First-principles data

orthorhombic RhCo$_3$Ni$_2$Al$_6$ (space group Fmmm, #69), Ag$_{Ni}$, substitution level 1/4; PBEsol+DMFT; highest long-lived on-site d-electron moment in the paramagnetic (PM) phase: 0.403 μB; largest instantaneous d-electron local moment: 1.372 μB
monoclinic In$_5$AlAsP$_3$Sb$_2$ (space group Pm, #6); GGA-PBEsol; ΔH$_{mix}$ relative to In$_5$AlP$_4$Sb$_2$ (Pm) and In$_5$AlAs$_4$Sb$_2$ (Pm): -0.598 meV/atom
orthorhombic ScNiP (space group Pnma, #62); TASK; density of electronic states g(E) within roughly 0.4 eV on either side of the Fermi level: 0.185 states/eV per atom
Ir2ZnGa (space group Fm-3m), neutral Ga vacancy, 32-atom cell; MS-B86bl (remark: doubtful); density of electronic states g(E) within roughly 0.4 eV on either side of the Fermi level: 0.492 states/eV per atom
NbNiSi (space group P4/nmm), (100) surface, 7.1 Å film; GGA-PBEsol; work function: 4.41 eV
Cd3Zn4O7 (space group Cm), neutral O vacancy (site 4 of 7), 28-atom cell; HSE; average outward displacement of the defect's nearest neighbors: -0.108 angstrom; largest atomic shift in the host crystal: 0.296 angstrom
GeSc2Te4 (space group I-4m2), (100) surface, 5.8 Å film; PET-OMAD-S (machine-learned potential); surface energy γ: 0.24 J m-2
thortveitite-type manganese(II) diarsenate, (110)-oriented surface, 5.2 Å thick film; HLE17 (remark: not the ground state); largest single-site spin moment (m$_{max}$): 4.642 μB
tetragonal MoOBr$_4$ (space group I4, #79), Cl$_{O}$, substitution level 1/5; r²SCAN+rVV10; a: 8.886 angstrom; c lattice constant: 4.095 angstrom; d$_{avg}$ (doped site to nearest atom): 2.317 angstrom; ΔV$_{atom}$/V$_{atom}$: 4.161 %
Cd5Zn3S7Se (space group P3m1), neutral Cd vacancy (site 3 of 5), 48-atom cell; GGA-PBEsol (remark: doubtful); total spin moment m$_s$ of the cell: 0.343 μB; largest single-site spin moment (m$_{max}$): 0.061 μB
Au3Ag5In4 (space group P3m1), neutral Ag vacancy (next to 9 Ag and 3 In), 48-atom cell; HSE; density of electronic states g(E) within roughly 0.4 eV on either side of the Fermi level: 0.250 states/eV per atom
orthorhombic IrBiS (space group Pca2$_1$, #29), (100)-oriented surface, 12.3 Å thick film; HSE (remark: doubtful: it includes the strain energy of another functional's geometry); surface energy γ: 1.03 J m-2
triclinic GeSiC (space group P1, #1), H$_{i}$[0], 48 atoms per supercell; r²SCAN; density of electronic states g(E) within roughly 0.4 eV on either side of the Fermi level: 0.084 states/eV per atom
monoclinic silicon(IV) selenide (SiSe$_2$) (space group P2$_1$/c, #14), Ru$_{Si}$ (site 2 of 2), substitution level 1/8; HSE (remark: doubtful: it includes the strain energy of another functional's geometry); substitution energy E$_{sub}$: 1.86 eV
monoclinic Na$_2$HOBr (space group P2$_1$/m, #11), (010)-oriented surface, 3.7 Å thick film; r²SCAN (remark: doubtful: this method may have relaxed the cell to another structure than the given one); surface energy γ: 0.31 J m-2
trigonal ordered SnS$_{1.2}$Se$_{0.8}$ (space group P-3m1, #164), V$_{Se}$[0] (site 2 of 2), 45 atoms per supercell; r²SCAN+D3(BJ); calculated maximum bandgap in the neighbourhood of the Fermi energy: 0.480 eV; calculated highest occupied to lowest unoccupied eigenvalue gap: 0.480 eV [experiment: undoped SnS1.2Se0.8 (alloy, P-3m1): optical gap 1.71 eV (300 K, piezoreflectance)]
hexagonal Mn$_6$Ga$_5$ (space group P6$_3$/mmc, #194), V$_{Ga}$[0] (next to 2 Ga and 6 Mn), 44 atoms per supercell; r²SCAN (remark: doubtful); total spin moment m$_s$ of the cell: 83.05 μB
MgCu5O8 (space group I-4m2); GGA-PBEsol (remark: not the ground state); a: 5.840 angstrom; c lattice constant: 8.256 angstrom
tetragonal TiAgCuAl$_9$ (space group P4mm, #99), Ag$_{Al}$[0] (next to 8 Al and 4 Ti), 24-atom simulation cell, with respect to the elemental phases; r²SCAN+SOC; ΔE$_f$: 0.73 eV
triclinic Ti$_4$Ta$_3$NbC$_8$ (space group P-1, #2); GGA-PBEsol; density of electronic states g(E) within roughly 0.4 eV on either side of the Fermi level: 0.298 states/eV per atom
tetragonal CdHgSeTe (space group P-4m2, #115), S$_{Te}$ (next to 4 Hg), substitution level 1/8; HSE; substitution energy E$_{sub}$: 0.12 eV
orthorhombic Ca$_5$Ge$_3$O (space group Fmmm, #69), Ga$_{Ge}$ (site 3 of 3), substitution level 1/12; GGA-PBEsol; a: 10.83 angstrom; b lattice parameter: 10.90 angstrom; c lattice constant: 14.56 angstrom; d$_{avg}$ (doped site to nearest atom): 2.418 angstrom; ΔV$_{atom}$/V$_{atom}$: 0.377 %
monoclinic CdHg$_4$S$_2$Se$_3$ (space group Cm, #8); AK13; average electron effective mass: 0.07 m0
monoclinic NiCu$_2$Sn$_4$ (space group C2/m, #12), (010)-oriented surface, 6.2 Å thick film; r²SCAN+rVV10; work function: 4.53 eV